Simulation summary

trigonal BaSrGa4O8 (space group P-31m) by r2SCAN meta-GGA → gap slope with pressure 41.5 meV/GPa, calculated gap slope with log volume -4.15 eV, calculated least direct gap slope with log volume -3.92 eV, hydrostatic bulk modulus 100 GPa
tetragonal Sr2MgAg3In4 (space group P-4m2) by r2SCAN meta-GGA → interband ε2 (3 eV) 7.1, interband ε2 (5 eV) 3.9
orthorhombic Sr2Cu3P4 (space group Ibam) by r2SCAN meta-GGA → elastic constant (C11) 149 GPa, elastic constant (C12) 49.6 GPa, elastic constant (C13) 51.0 GPa, elastic constant (C22) 137 GPa, elastic constant (C23) 54.6 GPa, elastic constant (C33) 122 GPa
orthorhombic Ca3Ag9Ga2 (space group Immm) by r2SCAN meta-GGA → colour CIELAB (L*) 90, colour CIELAB (a*) 0.00, colour CIELAB (b*) 2, colour CIELAB (C*) 2
cubic La3Co4Sn13 (space group Pm-3n) by r2SCAN meta-GGA → interband ε2 (0.5 eV) 78, interband ε2 (0.75 eV) 42, interband ε2 (1 eV) 39, interband ε2 (1.25 eV) 41, interband ε2 (1.5 eV) 40, interband ε2 (2 eV) 33
K2Cu2MnTe4 (space group C2/m) by r2SCAN+rVV10 → formation energy -0.61 eV per atom
tetragonal LiRhGa5 (space group P4/mmm) by r2SCAN meta-GGA → states at the Fermi level per eV per atom of its element (Rh 4d) 0.40, states at the Fermi level per eV per atom of its element (Ga 4s) 0.11, states at the Fermi level per eV per atom of its element (Ga 4p) 0.28
tetragonal NaFeO2 (space group P41212) by r2SCAN+U → field gradient Vzz (Na) -1.25 ×10²¹ V/m², field gradient's asymmetry (Na) 0.91, quadrupole coupling size (Na) 3.15 MHz, highest NQR line (Na) 1.78 MHz, field gradient Vzz (Fe) 1.85 ×10²¹ V/m², field gradient's asymmetry (Fe) 0.25
tetragonal SnS2 (space group I-42d) by r2SCAN+rVV10 → elastic constant (C11) 30.1 GPa, elastic constant (C12) 5.9 GPa, elastic constant (C13) 23.7 GPa, elastic constant (C33) 41.8 GPa, elastic constant (C44) 22.1 GPa, elastic constant (C66) 11.1 GPa
Sc5ZnIn4 (space group P4/mmm) by r2SCAN meta-GGA → net magnetic moment 0.00 μB per atom
orthorhombic Rb(H2SeO3)(HSeO3) (space group P212121) by r2SCAN meta-GGA → volume 13.8 Å³ per atom [experiment: volume = 13.84 Å³/atom (diffraction)]
kukharenkoite-(Ce) (Ba2Ce(CO3)3F) by r2SCAN+U → elastic constant (C44) 38.9 GPa, elastic constant (C55) 25.9 GPa, elastic constant (C66) 28.0 GPa, elastic constant (C15) -7.6 GPa, elastic constant (C25) -4.9 GPa, elastic constant (C35) -2.9 GPa
orthorhombic NbWIrPt (space group Pmmm) by r2SCAN meta-GGA → states at the Fermi level per eV per atom of its element (Nb 4d) 0.46, states at the Fermi level per eV per atom of its element (W 5d) 0.67, states at the Fermi level per eV per atom of its element (Ir 5d) 0.26, states at the Fermi level per eV per atom of its element (Pt 5d) 0.20
monoclinic Y2V4Si3C3 (space group C2/c) by r2SCAN meta-GGA → nearest neighbours (V–C) 2.01 Å, nearest neighbours (Y–C) 2.40 Å, nearest neighbours (Si–Si) 2.65 Å
hexagonal LaZnAsN (space group P63mc) by r2SCAN meta-GGA → site moments (As) 0.07 μB, site moments (N) 0.16 μB
Ca2IrZn3 (space group R-3m) by r2SCAN meta-GGA (remark: metallic, and in good metals electrons carry most of the heat) → bulk over shear modulus 2.27, longitudinal sound speed 4.34 km/s, transverse sound speed 2.29 km/s, mean sound speed 2.56 km/s, Debye temperature 288 K, minimum lattice thermal conductivity 0.71 W/(m K)
monoclinic Ca8MgZn2 (space group C2/m) by r2SCAN meta-GGA → volume 34.7 Å³ per atom
Sc4SiTe3 (space group I4/mmm) by r2SCAN meta-GGA → field gradient Vzz (Si) -2.86 ×10²¹ V/m², field gradient's asymmetry (Si) 0.00
MgPd12Ga3 (space group P4/mmm) by r2SCAN meta-GGA → mean interband ε2 from 800 to 2500 nm 38
orthorhombic Sr3LaV2O8 (space group Amm2) by r2SCAN+U → electrons per atom (filled shells, O 2p) 5.1, band centre from the valence band top (filled shells, O 2p) -3.75 eV
tetragonal Sr2RhPt3Ga4 (space group P-4m2) by r2SCAN meta-GGA → electrons per atom (filled shells, Ga 4p) 2.2, band centre from the Fermi level (filled shells, Ga 4p) -3.29 eV
MnNiRuAl (space group F-43m) by r2SCAN meta-GGA → wavelength (dip in reflectance) 430 nm, reflectance (dip in reflectance) 46 %
monoclinic CsHgBeF6 (space group C2) by HSE06 hybrid DFT → sizes of the largest moments within atomic spheres (Hg) 0.33 μB, sizes of the largest moments within atomic spheres (F) 0.17 μB
rhombohedral Sc4RhAu2Zn (space group R-3m) by r2SCAN meta-GGA → resistivity times mean free path along worst axis 15.8 ×10⁻¹⁶ Ω m²